First-principles data

## N [#63], at 4.5 GPa
GW (G0W0@HSE06) results
computed smallest direct gap: 12.58 eV
measured: N2 (Pa-3): optical gap 8.5 eV (film, 6 K, VUV absorption)

## Na2SiS3 [C2/m]
DFT-HSE06 results
computed smallest direct gap: 3.664 eV

## Ga₂NP [#31]
DFT-HSE06 results
computed smallest direct gap: 0.406 eV

## FH₄K₅ [#166]
DFT-HSE06 results
computed smallest direct gap: 4.731 eV
median energy of the optical transitions: 8.738 eV

## Al₂Ga₂MgO₈Zn [#44], -0.5% biaxial strain in the (001) plane
evGW0@r²SCAN results
computed smallest direct gap: 6.461 eV
median energy of the optical transitions: 14.50 eV

## barium hafnium oxide (Ba₂HfO₄) [#139], -0.5% biaxial strain in the (110) plane
WC results
computed smallest direct gap: 3.546 eV

## Ge₂SeTe, 2D form, -1.5% uniaxial strain along a shortest lattice vector
evGW0@r²SCAN results
computed smallest direct gap: 1.106 eV

## CaLa2O4 [Fd-3m]
TPSS results
computed smallest direct gap: 4.115 eV

## Cu4ZnHgSn2Se6Te2 [Cm], +3% uniaxial strain along [010]
DFT-HSE06 results
computed smallest direct gap: 0.370 eV

## indium sulfide (InS) [#58], -3% uniaxial strain along [100]
DD-RSH-CAM results
computed smallest direct gap: 2.640 eV
measured: unstrained InS (orthorhombic, Pnnm): smallest direct gap 2.58 eV (single crystal, 10 K, optical absorption)

## ZnSe [P42/mnm], +0.75% biaxial strain in the (100) plane
DD-RSH-CAM results
computed smallest direct gap: 2.856 eV
measured: unstrained ZnSe (zincblende, F-43m): band gap 2.67 eV

## Nb2Co2SiGe [P-4m2], +1.2% uniaxial strain along [001]
DFT-HSE06 results
computed smallest direct gap: 1.941 eV
hole mass (harmonic mean over directions): 0.573 m_e
energy relative to the unstrained cell: 1.879 meV/atom
uniaxial stress, positive in tension: 3.513 GPa

## Ag2CO3 [P21/m], +2% uniaxial strain along [001], other dimensions held
evGW@r²SCAN results
computed smallest direct gap: 3.692 eV

## GeSe₂ [#122]
DFT-HSE06 results
computed smallest direct gap: 2.805 eV
hole mass (harmonic mean over directions): 0.513 m_e
measured: GeSe2 (P21/c): band gap 2.5 eV (crystalline)

## Hg₂Mg₄S₃Se₃ [#156]
DFT-HSE06 results
computed smallest direct gap: 1.814 eV
hole mass (harmonic mean over directions): 0.443 m_e

## cadmium zinc telluride (CdZnTe₂) [#33], -3.6% uniaxial strain along [001]
M05-2X results
computed smallest direct gap: 4.388 eV